Calculated properties

Hf<sub>2</sub>Pt<sub>2</sub>S<sub>3</sub>Se<sub>5</sub>, two-dimensional structure | hybrid DFT (HSE06) | calculated largest spacing between adjacent energy levels near the Fermi level: 1.389 eV | calculated HOMO-LUMO gap: 1.389 eV
Sc<sub>2</sub>InAl<sub>3</sub>N<sub>6</sub> [Pmm2, #25], Cd on the Al site (CdAl) (site 3 of 3), 1/12 substitution | hybrid DFT (HSE06) | calculated largest spacing between adjacent energy levels near the Fermi level: 1.263 eV | calculated HOMO-LUMO gap: 0.735 eV | M<sub>tot</sub> per cell: 1 Bohr magnetons | largest local magnetic moment (spin contribution): 0.197 Bohr magnetons
LaHCl<sub>2</sub> [R3m, #160], neutral vacancy on the Cl sublattice (VCl) (site 2 of 2), supercell size: 28 atoms | rVV10 | calculated largest spacing between adjacent energy levels near the Fermi level: 3.172 eV | calculated HOMO-LUMO gap: 0.562 eV
Ag2CdSiS4 [Pmn21], Te substituting for S (site 1 of 3), 6.25% Te | hybrid DFT (HSE06) | calculated largest spacing between adjacent energy levels near the Fermi level: 1.812 eV | calculated HOMO-LUMO gap: 1.812 eV [measured: undoped Ag2CdSiS4 (Pmn21): band gap = 2.56 eV (powder, diffuse reflectance)]
4H-zinc(II) sulfide, Sc on the Zn site (ScZn) (site 2 of 2), 1/16 substitution | hybrid DFT (HSE06) | calculated largest spacing between adjacent energy levels near the Fermi level: 3.261 eV | calculated HOMO-LUMO gap: 0.000 eV [measured: undoped ZnS (4H, P63mc): band gap = 3.85 eV]
titania-II, Mn on the Ti site (MnTi), 1/8 substitution | hybrid DFT (HSE06) | calculated largest spacing between adjacent energy levels near the Fermi level: 2.993 eV | calculated HOMO-LUMO gap: 2.993 eV | M<sub>tot</sub> per cell: 3 Bohr magnetons | largest local magnetic moment (spin contribution): 2.752 Bohr magnetons [measured: TiO2 (Pbcn): band gap = 3.18 eV (powder, nanostructure, valence-loss EELS and UV-VIS diffuse reflectance)]
Bi<sub>2</sub>S<sub>2</sub>Se [Immm, #71] | MN15 | calculated largest spacing between adjacent energy levels near the Fermi level: 2.489 eV | calculated HOMO-LUMO gap: 2.489 eV
ordered Sn<sub>0.125</sub>Ge<sub>0.875</sub>Se [Pm, #6] | hybrid DFT (HSE06) | calculated largest spacing between adjacent energy levels near the Fermi level: 1.293 eV | calculated HOMO-LUMO gap: 1.293 eV